DFT results

| Compound | Space group | System | observed | Method | Remark | Result |
|---|---|---|---|---|---|---|
| YSc$_{2}$Hf$_{3}$C$_{5}$N | P1, triclinic | - | - | WC | - | density of states within about 0.4 eV of the Fermi level 0.384 states/eV per atom |
| Hf$_{3}$SSe$_{3}$Te$_{2}$ | Cm, monoclinic | (100) plane strained biaxially by -0.8% | - | DFT-LDA | - | theoretical band gap 0.00 eV |
| Hg$_{2}$PoTe | P4/mmm, tetragonal | +3% axial strain along [110] at fixed cross-section | - | HSE12 | - | density of states within about 0.2 eV of the Fermi level 0.457 states/eV per atom; mean Fermi velocity 7.729 10⁵ m/s; uniaxial stress, positive in tension 2.445 GPa |
| Rb$_{2}$NiPbO$_{4}$ | P2/m, monoclinic | - | - | PBEsol+DMFT | - | largest lasting moment of a d shell in the paramagnet 1.895 μB; largest instantaneous moment of a d shell 1.928 μB |
| Ti$_{3}$Au$_{3}$Zn$_{3}$Al$_{2}$Ga | P$\bar{1}$, triclinic | P$\bar{1}$-type order, 56% pairs of dissimilar atoms | - | HSE | - | density of states within about 0.4 eV of the Fermi level 0.442 states/eV per atom |
| Li$_{3}$N | P6/mmm, hexagonal | (0001) plane strained biaxially by +1% | unstrained Li3N (P6/mmm): refractive index 2.12 (at 589 nm, only one index listed) | r2SCAN+D4 | - | lowest optical phonon at the zone centre (negative if imaginary) 30.41 cm⁻¹; mean electronic relative permittivity 5.116; long-wavelength refractive index (mean over directions) 2.262 |
| weberite-type Ag$_{2}$Te$_{2}$O$_{7}$ | - | (001)-plane biaxial strain: +1.5%, cell clamped out of plane | - | GGA-PBEsol | - | energy relative to the unstrained cell 4.922 meV/atom; mean in-plane stress, positive in tension 4.342 GPa |
| Cu$_{2}$TiS$_{3}$ | Cc, monoclinic | - | - | PET-OMAD-S (machine-learned potential) | - | lowest optical phonon at the zone centre (negative if imaginary) 36.84 cm⁻¹ |
| ordered CaGa$_{3}$Si$_{0.5}$Ge$_{0.5}$ | Amm2, orthorhombic | - | - | r²SCAN | - | theoretical band gap 0.00 eV |
| IrPt$_{4}$Ni$_{3}$ | I4/mmm, tetragonal | - | - | GGA-PBEsol | - | transverse speed of sound in a polycrystal 2.498 km/s; elastic Debye temperature 351.8 K |
| RhNiAl2 | Fm-3m | - | - | GGA-PBEsol | - | volume 12.6 Å³ per atom |
| B3 HfN | - | - | HfN (B1, Fm-3m): formation enthalpy -88.2 kcal/mol (298 K) | revTPSS | - | formation energy -1.45 eV per atom |
| Ti$_{5}$RuFe$_{4}$ | P4/mmm, tetragonal | +2.4% axial strain in the [110] direction | - | HSE | - | density of states within about 0.2 eV of the Fermi level 0.114 states/eV per atom |
| BeZn$_{4}$S$_{3}$Se$_{2}$ | R3m, rhombohedral | - | - | MACE-MPA-0 (machine-learned potential) | - | volume 20.4 Å³ per atom |
| C$_{6}$H$_{8}$FNS$_{2}$ | P4$_{1}$, tetragonal | - | - | SevenNet-0+D3(BJ) (machine-learned potential) | - | shear modulus (Hill average) 2.74 GPa; Young's modulus (Hill average) 7.61 GPa; elastic constant C11 13.61 GPa; elastic constant C12 12.15 GPa; elastic constant C13 10.57 GPa; elastic constant C33 11.51 GPa |
| PbGe4O9 | C2 | +2.4% uniaxial strain along [100] | - | evGW0@PBEsol | - | theoretical smallest direct gap 5.519 eV |
| LaAg3Sb2 | P-3m1 | - | - | r²SCAN | - | volume 23.9 Å³ per atom |
| Sr$_{2}$UPbO$_{6}$ | Fm$\bar{3}$m, cubic | - | - | SevenNet-l3i5 (machine-learned potential) | without LO-TO splitting | highest zone-center phonon 707 cm⁻¹ |
| Sc$_{2}$Ta$_{2}$BC$_{2}$ | P1, triclinic | - | - | HSE | - | formation energy -0.59 eV per atom |
| Be3HgSe4 | P-43m | - | - | r²SCAN | - | elastic constant C44 41.40 GPa; Poisson's ratio (Hill average) 0.290; longitudinal speed of sound in a polycrystal 4.555 km/s; transverse speed of sound in a polycrystal 2.477 km/s; elastic Debye temperature 303.1 K |
| wurtzite LiBr | P63mc | - | - | DFT-LDA | - | hole mass (harmonic mean over directions) 0.966 m_e |
| CH4As2O | P-421m | at 3 GPa | - | r2SCAN+rVV10 | - | volume 12.8 Å³ per atom |
| InAl5P6 | C222 | -0.75% biaxial strain in the (001) plane | - | GGA-PBEsol | - | hole mass (harmonic mean over directions) 0.343 m_e; energy relative to the unstrained cell 0.913 meV/atom; mean in-plane stress, positive in tension -0.910 GPa |
| Lu2AlNbO7 | Cm | +1.6% biaxial strain in the (001) plane, other dimensions held | - | vdW-DF-cx | doubtful | electron effective mass 2.54 electron masses |
| ordered Cd$_{0.375}$Hg$_{0.25}$Zn$_{0.375}$S | P3m1, trigonal | -0.5% axial strain in the [0001] direction | - | r²SCAN | - | mean transverse strain 0.167 % |
| ScCu2GeP | I4mm | - | - | PET-OMat-S (machine-learned potential) | - | volume 15.1 Å³ per atom |
| IrRhNi2Al4 | R-3m | - | - | HISS+SOC | - | density of states within about 0.2 eV of the Fermi level 0.422 states/eV per atom |
| Fe | Fm-3m | - | Fe (Im-3m): band gap 0 eV (a metal, no gap) | PBEsol+SOC | - | theoretical band gap 0.00 eV |
| Hf$_{4}$AuHgC$_{2}$ | P$\bar{6}$m2, hexagonal | - | - | WC | - | density of states within about 0.2 eV of the Fermi level 0.522 states/eV per atom |
| ordered Sn$_{0.5}$Ge$_{0.5}$Si$_{2}$N$_{4}$ | Pm, monoclinic | +1% axial strain in the [100] direction | - | PET-MAD-S 1.6+D3(BJ) (machine-learned potential) | - | volume 11.6 Å³ per atom |
| GeS$_{2}$ | P2$_{1}$/c, monoclinic | - | GeS2 (amorphous): optical gap 3.07 eV | HSE06+D3 | - | theoretical band gap 3.70 eV |
| ordered GaInTe$_{2.5}$Se$_{0.5}$ | P1, triclinic | - | - | GGA-PBEsol | - | formation energy -0.30 eV per atom |